## monoclinic AgSnBr3 (Cm)
r2SCAN+rVV10 results
E_form: -0.6 eV per atom

## triclinic Ir10B3Sb3 (P-1), ISPIN = 1
r2SCAN+rVV10 results
E_form: -0.1 eV per atom

## orthorhombic NiW2O7 (Pnma)
r2SCAN+U+rVV10 results
E_form: -2.0 eV per atom

## monoclinic distrontium silicide (C2/m), ISPIN = 1
r2SCAN meta-GGA results
E_form: -0.3 eV per atom
experiment: Sr2Si (Pnma): formation enthalpy = -119.1 kJ/mol (powder, 298 K, Knudsen effusion mass spectrometry and weight loss)

## orthorhombic MnFeSi5 (Cmmm)
r2SCAN meta-GGA results
E_form: -0.1 eV per atom

## monoclinic CuHfF2 (P2/c)
r2SCAN meta-GGA results
E_form: -2.5 eV per atom

## Fe4AlGeO8 (P213)
r2SCAN meta-GGA results
E_form: -1.9 eV per atom

## hexagonal La7B (P63/mmc)
r2SCAN meta-GGA results
E_form: 0.1 eV per atom

## orthorhombic La2HfO4 (Pbam)
r2SCAN+rVV10 results
E_form: -3.4 eV per atom

## trigonal YPt3In (P-31c)
r2SCAN meta-GGA results
E_form: -0.8 eV per atom

## tetragonal Cr5CoGa2 (P4/mmm)
r2SCAN meta-GGA results
E_form: -0.1 eV per atom

## Bi3InTe6 (R3m)
r2SCAN+rVV10 results
E_form: -0.3 eV per atom

## orthorhombic CsEu2F7 (Cmmm)
r2SCAN+rVV10 results
E_form: -3.8 eV per atom

## triclinic NiPtS2 (P1)
r2SCAN+rVV10 results
E_form: -0.5 eV per atom

## tetragonal VWSi2 (P4/nmm)
r2SCAN meta-GGA results
E_form: -0.3 eV per atom

## triclinic Ag4RuO5 (P-1)
r2SCAN meta-GGA results
E_form: -0.5 eV per atom